| Compound | Space group | Functional | Volume [Å3/atom] | measured |
|---|---|---|---|---|
| Y3Co2Ge3 | Cmcm | DFT-PBEsol | 18 | - |
| isokite (CaMg(PO4)F) | - | DFT-r2SCAN | 11 | - |
| rhombohedral SrBi2Te4 | R-3m | DFT-r2SCAN | 37 | - |
| ε-Fe2N-type V2C | - | DFT-r2SCAN | 11 | V2C (Pbcn): volume = 10.99 Å³/atom (diffraction) |